First-principles data

At the GGA-PBEsol level, Hf$_2$Ti$_2$NbN$_5$ (Cm) (+1% uniaxial strain along [001]) shows a volume of 10.5 Å³ per atom.

According to vdW-DF-C09, MnFe$_2$Pd$_4$Co$_5$ (Pmm2) has a magnetic moment of 1.48 μB per atom.

At the PET-OMat-S (machine-learned potential) level, MnNiP (P-62m) (-0.8% biaxial strain in the (11-20) plane) shows a volume of 11.2 Å³ per atom.

At the MACE-MPA-0 (machine-learned potential) level, CoAg$_2$Cu (P2/m) (remark: without LO-TO splitting) shows a highest zone-center phonon of 211 cm⁻¹.

At the GGA-PBEsol level, InGa$_3$Al$_2$Sb$_6$ (Cm) shows a formation energy of -0.09 eV per atom.

According to r²SCAN, FeIr$_2$Ni (P4/mmm) (remark: not the ground state) has a density of states within about 0.2 eV of the Fermi level of 0.860 states/eV per atom, a mean Fermi velocity of 3.574 10⁵ m/s, a spin polarisation near the Fermi level of 44.76 % and a largest spin moment on one atom of 3.231 μB.

At the SevenNet-0 (machine-learned potential) level, NaIO$_2$Br$_2$ (Cmcm) (remark: doubtful: it relaxed to a cell whose proportions differ from the given one's by over 8%) shows a bulk modulus of 12 GPa.

At the GGA-PBE level, Ti2VTa2C5 (R-3m) (-0.75% biaxial strain in the (0001) plane) (remark: doubtful: the k-mesh, or the interpolation on it, may be too coarse) shows a density of states within about 0.2 eV of the Fermi level of 0.331 states/eV per atom.

According to HSE06@PBE, BaMg$_2$P$_2$ (P$\bar{3}$m1) (-1.2% biaxial strain in the (10-10) plane) has a computed smallest direct gap of 2.491 eV.

According to r²SCAN, ThCN (C2/m) (-1% biaxial strain in the (100) plane) has an energy relative to the unstrained cell of 0.894 meV/atom and a mean in-plane stress, positive in tension of -1.036 GPa.

According to GGA-PBE, half-Heusler MgAuSn has a volume of 22.9 Å³ per atom. In experiments on MgAuSn (F-43m), the volume is 21.95 Å³/atom (diffraction).

According to GGA-PBEsol, ZrTi2N3 (Fmmm) has a density of states within about 0.4 eV of the Fermi level of 0.386 states/eV per atom.

According to HSE06@PBE, Pb3Zn3TeS2Se3 (P31m) has a computed smallest direct gap of 1.806 eV.

At the GGA-PBEsol level, wurtzite indium nitride shows a lowest optical phonon at the zone centre (negative if imaginary) of 83.60 cm⁻¹.

According to PET-OMat-S (machine-learned potential), ZrTi$_3$NbN$_5$ (I4mm) (+3% biaxial strain in the (001) plane) has a volume of 11.0 Å³ per atom.

At the GGA-PBEsol level, GaAl$_2$N$_3$ (C222) (+3% biaxial strain in the (100) plane) (remark: doubtful) shows an electron effective mass of 0.25 electron masses.

At the GGA-PBE level, Ba2Mn2Sb3Bi (Immm) (+3% biaxial strain in the (001) plane, other dimensions held) shows a magnetic moment of 0.00 μB per atom.

At the GGA-PBEsol level, HfSnSi2O8 (Immm) shows a static dielectric constant of 15.9.

At the HSE06@PBE level, kalsilite (KAlSiO$_4$) (P6$_3$) shows a computed band gap of 6.37 eV.

According to GGA-PBE, 4H-SiC (P63mc) (+4.5% biaxial strain in the (0001) plane) has a volume of 11.4 Å³ per atom. Experimentally, unstrained SiC (R3m) has a volume of 10.33 Å³/atom (diffraction).

At the r²SCAN level, Sr3Zr2HfO9 (P4/mmm) (remark: doubtful) shows a hole mass (harmonic mean over directions) of 1.266 m_e.

At the rev-vdW-DF2 level, AlB$_7$N$_8$ (Amm2) shows a volume of 9.3 Å³ per atom.

At the GGA-PBE level, Ni2ReSn (Fm-3m) shows a formation energy of 0.29 eV per atom.

At the GGA-PBEsol level, FeCo$_2$PdNi$_4$ (P$\bar{4}$m2) shows a formation energy of 0.00 eV per atom.